First-principles data

HSE06@PBE gives GaAlAs2 [Cm] a computed direct gap Eg,dir of 1.693 eV.
HSEsol gives the (010) surface plane of orthorhombic ordered Hf0.5Ti0.5O2 [P21212] (thickness t = 10.2 Å) a computed direct gap Eg,dir of 4.472 eV.
PBEsol predicts that the (111) surface of Li2O [Fm-3m] (5.3 Å film) has a computed direct gap Eg,dir of 2.907 eV.
PBE0@PBE predicts that the (001) surface of zabuyelite (Li2CO3) [C2/c] (11.5 Å film) has a computed direct gap Eg,dir of 7.665 eV. In experiments on bulk Li2CO3 (C2/c), the optical gap is 7.5 eV (roughly, between 7.1 and 7.6 eV by the onset's assumed shape, at 295 K, by reflection electron energy loss spectroscopy).